Computed values

With PBEsol, we obtain for lanthanum yttriate in P3m1 (+3% biaxial strain parallel to (0001)) a lowest zone-center optical phonon frequency (negative if imaginary) of 118.8 cm^-1, an average electronic part of the relative permittivity of 4.751, a zero-frequency electronic refractive index (directional average) of 2.180 and a birefringence (n_e − n_o) of -0.014.

Calculations on RbAgI2 in P-3m1 (at 2 GPa) with PBEsol yield a lowest zone-center optical phonon frequency (negative if imaginary) of 60.64 cm^-1.

Calculations on Ru2B3 in P63/mmc (-0.5% biaxial strain parallel to (0001)) with PBEsol yield a lowest zone-center optical phonon frequency (negative if imaginary) of 124.9 cm^-1.

Calculations on lead zirconate titanate 50/50 in P4mm (-2% biaxial strain parallel to (100)) with PBEsol yield a lowest zone-center optical phonon frequency (negative if imaginary) of 31.27 cm^-1, an average electronic part of the relative permittivity of 6.715 and a zero-frequency electronic refractive index (directional average) of 2.591. In the lab, PbZr0.5Ti0.5O3 (alloy, P4mm) shows a refractive index of 2.54 (film, ellipsometry at 633 nm). In the lab, PbZr0.5Ti0.5O3 (perovskite, P4mm) shows an electronic permittivity of 5.64 (film, spectroscopic ellipsometry).

Calculations on an atomically thin sheet of indium(II) telluride (constrained to the InSe lattice) with PBE yield a lowest zone-center optical phonon frequency (negative if imaginary) of 29.62 cm^-1.

With PET-OMat-S (machine-learned potential), we obtain for GeSi3 in R3m (+3% (0001) biaxial strain, out-of-plane dimension fixed) a lowest zone-center optical phonon frequency (negative if imaginary) of 100.1 cm^-1.

Calculations on MgZn3Se4 in R-3m with SevenNet-l3i5 (machine-learned potential) yield a lowest zone-center optical phonon frequency (negative if imaginary) of -70.41 cm^-1.

With MACE-MPA-0 (machine-learned potential), we obtain for Sn3SiO8 in R-3 a lowest zone-center optical phonon frequency (negative if imaginary) of 88.56 cm^-1.